Calculated properties

Gd6BiO12 (space group #148) by r²SCAN → shear modulus 54.0 GPa, Young modulus 144 GPa, negative ratio of transverse to axial strain 0.34, volumetric mass density 8.12 g cm⁻³, B 147 GPa, elastic anisotropy (universal index) 0.48
KTlZrTe3 (space group P21/m) by r²SCAN → electronic band gap at the r2SCAN level without SOC 0.45 eV
RbKCdCl4 (space group #107) by HSE → computed band gap 4.6 eV
La2Ni4PdSb3 (space group #115) by r²SCAN → average volume of lanthanum atoms by Bader partitioning 21.6 Å3, average volume of nickel atoms by Bader partitioning 15.0 Å3, average volume of palladium atoms by Bader partitioning 19.7 Å3, average volume of antimony atoms by Bader partitioning 23.8 Å3
CsCr3F9 (space group #191) by r2SCAN+U → width of the hyperbolic frequency range 1.85 eV, avg. Im ε_inter for λ from 800 to 2500 nm 1.2
Nb3TeI4Cl3 (space group P3m1) by HSE → computed Eg^dir 1.57 eV, computed Eg (with SOC) 1.45 eV, computed smallest same-k valence-to-conduction gap with SOC 1.54 eV
CaMgAu (space group #129) by r²SCAN → maximum ρλ over the transport axes 20.6 ×10⁻¹⁶ Ω m²
iodic anhydride (space group #14) by r²SCAN → valence-band density-of-states effective mass 8.1 m_0, effective density of states in the valence band at 300 K 5.8e+20 cm^-3, energy separation between the two highest valence bands 0.00 eV
CsCoF3 (space group #12) by HSE → computed Eg^dir 4.85 eV
EuMgNiH4 (space group #198) by r2SCAN+U → avg. spin mag. moment per Eu (own + induced) 7 Bohr magnetons
Mn2Ni3Pt2 (space group #12) by r²SCAN → first-neighbor distance r(Ni–Ni) 2.55 Å, shortest Mn–Pt bond length 2.59 Å, shortest Mn–Ni bond length 2.60 Å
ScMgPt2 (space group Cmmm) by r²SCAN → N(EF) with SOC 0.39 per eV per atom, atomisation energy per atom including spin-orbit effects 5.07 eV atom⁻¹
HfTiZn (space group #123) by r²SCAN → real part of the dielectric function at 633 nm 8.6, imaginary permittivity ε″ at 633 nm 27
BaCoF5 (space group #19) by r2SCAN+U → ΔE to next VB (same spin) 0.00 eV
Gd6Al2SiS14 (space group P3) by r²SCAN → shortest Si–S bond length 2.11 Å, shortest Al–S bond length 2.20 Å, shortest Gd–S bond length 2.76 Å
C13H10Cl2O3 (space group #2) by r2SCAN+rVV10 shifted to the HSE06 gap → RI at 589 nm (vibration direction 38° from b) 1.57, refractive index at 589 nm for light polarized at 26° to a 1.95, n (λ = 589 nm, E at 19° to c) 2.03
Ag2Nb4O11 (space group #9) by HSE → computed Eg^dir 3.66 eV, computed Eg (with SOC) 3.58 eV [observed: Ag2Nb4O11 (R3c): smallest direct gap = 3.3 eV (powder, UV-visible diffuse reflectance), band gap = 3.1 eV]
Nb3Mo2Pd (space group P4/mmm) by r²SCAN → absorptive part of the interband relative permittivity at 0.5 eV 99, absorptive part of the interband relative permittivity at 0.75 eV 60, absorptive part of the interband relative permittivity at 1 eV 46, absorptive part of the interband relative permittivity at 1.25 eV 46, absorptive part of the interband relative permittivity at 1.5 eV 45, absorptive part of the interband relative permittivity at 2 eV 37
Sc2Pt3In2 (space group #12) by r²SCAN → N(EF) with SOC 0.50 per eV per atom
BaInSn6 (space group #38) by r²SCAN → width of the hyperbolic frequency range 0.00 eV, avg. Im ε_inter for λ from 800 to 2500 nm 73
PtSi2 (space group #58) by r²SCAN → g(EF) 0.33 per eV per atom
ScMnP (space group #62) by r²SCAN → number of electrons in occupied 3d states per Sc atom 2.1, occupied Sc 3d band centre relative to EF -2.40 eV, number of electrons in occupied 3d states per Mn atom 5.8, occupied Mn 3d band centre relative to EF -2.60 eV, number of electrons in occupied 3p states per P atom 4.1, occupied P 3p band centre relative to EF -4.38 eV
FeO(SO4) (space group #15) by HSE → size of the largest magnetic moment inside any iron atomic sphere 3.30 Bohr magnetons, size of the largest magnetic moment inside any oxygen atomic sphere 0.24 Bohr magnetons
RbLiCeCl6 (space group #163) by HSE → computed Eg^dir 3.31 eV, computed Eg (with SOC) 3.23 eV
Nb5Ni (space group #65) by r²SCAN → CIELAB lightness 87, CIELAB a* 0.00, b* value 5, CIELAB chroma C* 5
calcite-type manganous carbonate by r2SCAN+U → ΔE to next VB (same spin) 0.08 eV
CePd2Si (space group #62) by r²SCAN → number of electrons in occupied 5d states per Ce atom 2.1, occupied Ce 5d band centre relative to EF -2.90 eV, number of electrons in occupied 4f states per Ce atom 1.2, occupied Ce 4f band centre relative to EF -0.37 eV, number of electrons in occupied 4d states per Pd atom 9.2, occupied Pd 4d band centre relative to EF -3.66 eV
GdBi3O4Br4 (space group P4mm) by r2SCAN+rVV10 → number of electrons in occupied 5d states per Gd atom 1.2, Gd 5d-band center vs. VBM (occupied states) -2.82 eV, number of electrons in occupied 4f states per Gd atom 7.1, Gd 4f-band center vs. VBM (occupied states) -3.22 eV, number of electrons in occupied 6s states per Bi atom 1.8, Bi 6s-band center vs. VBM (occupied states) -8.57 eV
MnF2·2H2O (space group #12) by r2SCAN+U+rVV10 → magnitude of the O quadrupole coupling constant 9.09 MHz, O NQR frequency ν_NQR (highest line) 2.55 MHz, electric field gradient Vzz at H 3.49 ×10²¹ V/m², η of the EFG at H 0.14, magnitude of the H quadrupole coupling constant 0.241 MHz, H NQR frequency ν_NQR (highest line) 0.189 MHz
RhPt5Zn4 (space group P4/mmm) by r²SCAN → N(EF) with SOC 0.39 per eV per atom, atomisation energy per atom including spin-orbit effects 4.16 eV atom⁻¹
Li2SrMnBr6 (space group #146) by HSE → computed band gap 5.1 eV
Ba6EuCl2F12 (space group #174) by r²SCAN → net magnetic moment μ 0.3 μB per atom